Computed values

a Zr2HfN3(001) slab [No. 71] (9.6 Å thick film) was studied in optB86b-vdW, where its calculated band gap Eg equals 0.00 eV.
ordered ZnTe0.75S0.25 [No. 215] was studied in hybrid DFT (HSE06), where its calculated band gap Eg equals 1.89 eV.
GaCsS2-mC16 was studied in DFT-PBEsol, where its calculated band gap Eg equals 2.97 eV.
A 2D form of 1T-HfSe2 [No. 164] (layer count 3) was studied in DFT (LDA), where its calculated band gap Eg equals 0.32 eV. When bulk HfSe2 (CdI2 type, P-3m1) is measured, the band gap is 1.13 eV (indirect, optical absorption).
Within DFT (r2SCAN), a (001) surface slab of LuS (roughly 11 Å in thickness, outermost Lu sites occupied by Y) is found to have a calculated band gap Eg of 0.00 eV.
Within vdW-DF-cx, the (11-20) surface of ZrTa2C3 [P-3m1] (9.6 Å film) is found to have a calculated band gap Eg of 0.00 eV.
Within hybrid DFT (HSE06), ScAlO3 perovskite [Pnma] is found to have a calculated band gap Eg of 6.55 eV.
Within DFT-PBEsol, corundum V2O3 [R-3c] is found to have a calculated band gap Eg of 0.00 eV. Measurements on V2O3 (monoclinic, antiferromagnetic insulator, C2/c) find a band gap of 0.75 eV (single crystal, optical conductivity).
an YAlO3(11-20) slab [No. 156] (9.9 Å thick film) was studied in HSE06@PBE, where its calculated band gap Eg equals 5.01 eV.
The (010) surface of GeSc2SeTe3 [Imm2] (11.6 Å film) was studied in DFT-PBEsol, where its calculated band gap Eg equals 0.27 eV.
Within DFT (LDA), zinc-blende InP [F-43m] is found to have a calculated band gap Eg of 0.59 eV. Experiment gives it a band gap of 1.35 eV (300 K).
Within DFT-PBEsol, a CaCl2(111) slab [No. 225] (3.8 Å thick film) is found to have a calculated band gap Eg of 5.01 eV. When bulk CaCl2 (Pnnm) is measured, the band gap is 10.5 eV (single crystal, XPS and quantum yield).
Within HSEsol, MoSeTe [P63mc] is found to have a calculated band gap Eg of 0.94 eV.
wurtzite InAs was studied in hybrid DFT (HSE06), where its calculated band gap Eg equals 0.48 eV. In the lab, InAs (wurtzite, P63mc) shows a band gap of 0.48 eV (nanostructure, 10 K, polarized photocurrent spectroscopy).
The (100) surface of alpha-PbO2-type GeO2 [Pbcn] (6.6 Å film) was studied in HSE06@PBE, where its calculated band gap Eg equals 3.48 eV. As measured, bulk GeO2 (rutile, P42/mnm) has a band gap of 4.68 eV.
Within HSE06@PBE, AlP3O9 [Cc] is found to have a calculated band gap Eg of 7.65 eV.
TaGaSr2O6 [No. 124] was studied in HSE06@PBE, where its calculated band gap Eg equals 5.11 eV.
Within hybrid DFT (HSE06), an AlGa2P2Sb(11-20) slab [No. 156] (6.1 Å thick film) is found to have a calculated band gap Eg of 0.88 eV.
The (10-10) surface of Ga3ScAl2N6 [P31m] (14.5 Å film) was studied in HSEsol, where its calculated band gap Eg equals 3.58 eV.
a C40 MoSi2(0001) slab (11.0 Å thick film) was studied in rev-vdW-DF2, where its calculated band gap Eg equals 0.00 eV.
a SrBaF2I2(010) slab [No. 11] (6.8 Å thick film) was studied in HSE06@PBE, where its calculated band gap Eg equals 4.95 eV.
a β-Si3N4(0001) slab [No. 176] (5.9 Å thick film) was studied in GLLB-SC, where its calculated band gap Eg equals 4.71 eV. Experiment gives bulk Si3N4 (amorphous) a band gap of 5.0 eV (298 K).
an ordered PbS0.8Te0.2(110) slab [No. 87] (13.4 Å thick film) was studied in HSE06@PBE, where its calculated band gap Eg equals 1.28 eV.
an Ag2BaS2(11-20) slab [No. 164] (4.4 Å thick film) was studied in HSE06@PBE, where its calculated band gap Eg equals 2.27 eV.
a NiPdSi2(010) slab [No. 26] (5.9 Å thick film) was studied in DFT (r2SCAN), where its calculated band gap Eg equals 0.00 eV.
Within revPBE, a Ca3BN3(110) slab [No. 123] (7.6 Å thick film) is found to have a calculated band gap Eg of 1.18 eV.
Within hybrid DFT (HSE06), In2AlP2As [Imm2] is found to have a calculated band gap Eg of 1.68 eV.
Within rev-vdW-DF2, an Au2Pt3Ag(100) slab [No. 5] (7.0 Å thick film) is found to have a calculated band gap Eg of 0.00 eV.
Zn2Li3SbO6 [No. 12] was studied in DFT (LDA), where its calculated band gap Eg equals 2.75 eV.
Ga4TeSeS2 [No. 6] was studied in DFT-PBEsol, where its calculated band gap Eg equals 1.17 eV.
Within DFT (r2SCAN), a rocksalt ZrC(110) slab [No. 225] (11.6 Å thick film) is found to have a calculated band gap Eg of 0.00 eV.
a SiO2(010) slab [No. 9] (13.2 Å thick film) was studied in DFT-PBE, where its calculated band gap Eg equals 1.63 eV. Experimentally, bulk SiO2 (quartz, P3121) has a band gap of 9.0 eV (approximate).